DFT results

| Crystal | Symmetry | lab value | Functional | Remark | Result |
|---|---|---|---|---|---|
| BiCsF₆ | Fm3̄m, cubic | - | DFT-HSE06 | - | calculated smallest valence-to-conduction band separation at the same k-point 5.83 eV |
| NiTlCl₃ | Pnma, orthorhombic | - | r²SCAN+U+rVV10 | - | calculated smallest valence-to-conduction band separation at the same k-point 2.49 eV |
| LiKS₂O₇ | P2, monoclinic | - | DFT-HSE06 | - | calculated smallest valence-to-conduction band separation at the same k-point 7.23 eV; D_calc 2.00 g/cm^3; energy relative to the most stable decomposition products 47 meV atom⁻¹ |
| OsMg₂N₄ | I4̄2d, tetragonal | - | DFT-HSE06 | - | calculated smallest valence-to-conduction band separation at the same k-point 1.80 eV |
| ErCl₃ | Cmcm, orthorhombic | - | DFT-HSE06 | 4f levels left out | calculated smallest valence-to-conduction band separation at the same k-point 4.96 eV |
| PdClF | P21/c | - | DFT-r2SCAN | - | calculated smallest valence-to-conduction band separation at the same k-point 0.32 eV |
| Lu₂O₂Se | P6₃/mmc, hexagonal | - | rev-vdW-DF2 | - | calculated smallest valence-to-conduction band separation at the same k-point 1.98 eV |
| AgK₃O₂ | Ibam, orthorhombic | - | DFT-HSE06 | - | calculated smallest valence-to-conduction band separation at the same k-point 3.11 eV |
| TiMn₂S₆ | P3̄m1, trigonal | - | r²SCAN+rVV10 | - | calculated smallest valence-to-conduction band separation at the same k-point 0.60 eV |
| Ba2WO5 | Pnma | band gap 3.9 eV (powder, UV-vis diffuse reflectance) | DFT-HSE06 | - | calculated smallest valence-to-conduction band separation at the same k-point 4.32 eV; calculated energy gap including spin-orbit interaction 4.25 eV |
| Ca₄BaS₅ | C2/m, monoclinic | - | r²SCANh | - | calculated smallest valence-to-conduction band separation at the same k-point 3.80 eV; D_calc 3.03 g/cm^3 |
| Tl₂TeCl₆ | Fm3̄m, cubic | - | HSEsol | - | calculated smallest valence-to-conduction band separation at the same k-point 3.39 eV; D_calc 4.93 g/cm^3; energy relative to the most stable decomposition products 7 meV atom⁻¹ |
| Al₄AsP₃ | P4̄3m, cubic | - | HSEsol | - | calculated smallest valence-to-conduction band separation at the same k-point 1.85 eV; D_calc 2.75 g/cm^3; energy relative to the most stable decomposition products 5 meV atom⁻¹ |
| PtKCs | Pnma, orthorhombic | - | DFT-HSE06 | - | calculated smallest valence-to-conduction band separation at the same k-point 2.25 eV |
| Ba₃Si₂As₄ | C2/c, monoclinic | - | DFT-HSE06 | - | calculated smallest valence-to-conduction band separation at the same k-point 1.41 eV |
| SrSO4 | Cmcm | - | DFT-HSE06 | - | calculated smallest valence-to-conduction band separation at the same k-point 8.05 eV |
| Na2ZrWN4 | I-4 | - | DFT-HSE06 | - | calculated smallest valence-to-conduction band separation at the same k-point 3.80 eV |
| Cr₂O₅ | P1, triclinic | - | r²SCAN+U | - | calculated smallest valence-to-conduction band separation at the same k-point 0.82 eV |
| NbTi₂MgN₅ | Cm, monoclinic | - | DFT-HSE06 | - | calculated smallest valence-to-conduction band separation at the same k-point 2.61 eV |
| KCs₃O₂ | R3̄m, rhombohedral | - | DFT-HSE06 | - | calculated smallest valence-to-conduction band separation at the same k-point 1.68 eV |
| Cs4CrP2I2 | P2/m | - | r²SCAN+rVV10 | - | calculated smallest valence-to-conduction band separation at the same k-point 0.43 eV |
| SiH | P3̄m1, trigonal | - | DFT-PBE | - | calculated smallest valence-to-conduction band separation at the same k-point 2.30 eV |
| Rb₃PSe₄ | I4̄3m, cubic | - | DFT-HSE06 | - | calculated smallest valence-to-conduction band separation at the same k-point 2.86 eV |
| AlInCaTe₄ | I4̄, tetragonal | - | DFT-HSE06 | - | calculated smallest valence-to-conduction band separation at the same k-point 2.91 eV |